{"formula": "Cu2 In1 Ni1", "sg": "F-43m, No. 216", "case": "at the lattice parameters of NiCu2Al", "xc": "PBEsol", "average nearest-neighbor distance ⟨d_NN⟩ [angstrom]": 2.469, "average distance from the In site to its 8 nearest neighbors [angstrom]": 2.469}
{"formula": "rock-salt YN", "observed": "volume = 14.65 Å³/atom (diffraction)", "xc": "WC", "V/N [Å^3/atom]": 14}
{"formula": "TiO2-B", "observed": "TiO2 (P42/mnm): shear modulus = 111.6 GPa (Hill average of measured elastic constants); TiO2 (phase not stated): Young's modulus = 283 GPa (298 K, isotropic average from single-crystal elastic constants); TiO2 (rutile, P42/mnm): Poisson's ratio = 0.28, longitudinal speed of sound = 9.2 km/s (single crystal, 298 K, Hill average from single-crystal constants, Brillouin scattering)", "xc": "PBEsol", "Voigt–Reuss–Hill shear modulus [GPa]": 64.17, "VRH Young's modulus [GPa]": 173.5, "relative energy (anatase structure taken as zero) [meV/atom]": 1.55, "Poisson's ratio (Voigt–Reuss–Hill average)": 0.352, "polycrystalline longitudinal sound velocity [km s⁻¹]": 8.664}
{"formula": "Ga3 Ta1", "sg": "Pm-3m, No. 221", "xc": "PBEsol", "crystal density [g/cc]": 10.30, "average nearest-neighbor distance ⟨d_NN⟩ [angstrom]": 2.812, "lattice constant a [angstrom]": 3.977, "average distance from the Ta site to its 12 nearest neighbors [angstrom]": 2.812}